crystal; symmetry; theory; remark; result; experimental value
Sr2MnGaO5; Ima2; DFT (r2SCAN); -; "maximum local moment m_max 3.15 μ_B; spontaneous magnetization 0.00 T; energetic preference for ferromagnetism over the lowest-lying alternative ordering -52 meV per magnetic atom"; ordered moment 3.16 μB (for Mn, neutron powder diffraction)
LiTi3O6; Cm; DFT (r2SCAN); the magnetic order is undecided; "maximum local moment m_max 0.29 μ_B; spontaneous magnetization 0.11 T; absolute value of the spin polarization at E_F 100 %; energetic preference for ferromagnetism over the lowest-lying alternative ordering 1 meV per magnetic atom"; -
Mn3Co4Ge; I4/mmm; DFT (r2SCAN); -; "maximum local moment m_max 3.08 μ_B; spontaneous magnetization 1.65 T; absolute value of the spin polarization at E_F 92 %; energetic preference for ferromagnetism over the lowest-lying alternative ordering 106 meV per magnetic atom"; -
NiInCr4Se8; F-43m; DFT (r2SCAN); -; "maximum local moment m_max 2.92 μ_B; spontaneous magnetization 0.00 T; energetic preference for ferromagnetism over the lowest-lying alternative ordering -32 meV per magnetic atom"; -
Ca2CoReO6; P21/c; r²SCAN+U; -; "maximum local moment m_max 2.57 μ_B; spontaneous magnetization 0.20 T; energetic preference for ferromagnetism over the lowest-lying alternative ordering 31 meV per magnetic atom"; -
Ni2GeO4 (nickel orthogermanate); Fd-3m; r²SCAN+U; -; "maximum local moment m_max 1.70 μ_B; spontaneous magnetization 0.00 T; energetic preference for ferromagnetism over the lowest-lying alternative ordering -3 meV per magnetic atom"; ordered moment 2.2 μB (cubic, for Ni, 4.2 K)
DyMn2O6; P-31m; DFT (r2SCAN); 4f moments left out; "maximum local moment m_max 2.29 μ_B; spontaneous magnetization 0.58 T; absolute value of the spin polarization at E_F 100 %; energetic preference for ferromagnetism over the lowest-lying alternative ordering 13 meV per magnetic atom"; -
MgV8O20; P-1; r²SCAN+rVV10; -; "maximum local moment m_max 0.35 μ_B; spontaneous magnetization 0.00 T; energetic preference for ferromagnetism over the lowest-lying alternative ordering -1 meV per magnetic atom"; -
Sr3FeTiO7; I4mm; r²SCAN+U; the magnetic order is undecided; "maximum local moment m_max 3.49 μ_B; spontaneous magnetization 0.31 T; absolute value of the spin polarization at E_F 100 %; energetic preference for ferromagnetism over the lowest-lying alternative ordering 0.0 meV per magnetic atom"; -
V3O7 (trivanadium heptaoxide); C2/c; r²SCAN+U; the magnetic order is undecided; "maximum local moment m_max 0.71 μ_B; spontaneous magnetization 0.10 T; energetic preference for ferromagnetism over the lowest-lying alternative ordering 0.0 meV per magnetic atom"; -
TbFe6Al6; Immm; DFT (r2SCAN); "4f moments left out; the magnetic order is undecided"; "maximum local moment m_max 2.38 μ_B; spontaneous magnetization 0.78 T; absolute value of the spin polarization at E_F 5 %; energetic preference for ferromagnetism over the lowest-lying alternative ordering 4 meV per magnetic atom"; -
Cs5K4Au; I4/mmm; DFT (r2SCAN); the magnetic order is undecided; "maximum local moment m_max 0.03 μ_B; spontaneous magnetization 0.00 T; absolute value of the spin polarization at E_F 20 %"; -
LiMn3O6; C2/m; DFT (r2SCAN); -; "maximum local moment m_max 3.25 μ_B; spontaneous magnetization 0.00 T; energetic preference for ferromagnetism over the lowest-lying alternative ordering -28 meV per magnetic atom"; -
SnV3O9; Cc; r²SCAN+U; the magnetic order is undecided; "maximum local moment m_max 0.56 μ_B; spontaneous magnetization 0.06 T; energetic preference for ferromagnetism over the lowest-lying alternative ordering 1 meV per magnetic atom"; -
MnFeGa2; P4/mmm; r²SCAN+rVV10; -; "maximum local moment m_max 3.31 μ_B; spontaneous magnetization 0.00 T; absolute value of the spin polarization at E_F 0.00 %; energetic preference for ferromagnetism over the lowest-lying alternative ordering -89 meV per magnetic atom"; -
Zr2Cr4Si5; Ibam; DFT (r2SCAN); -; "maximum local moment m_max 1.86 μ_B; spontaneous magnetization 0.00 T; absolute value of the spin polarization at E_F 0.00 %; energetic preference for ferromagnetism over the lowest-lying alternative ordering -63 meV per magnetic atom"; -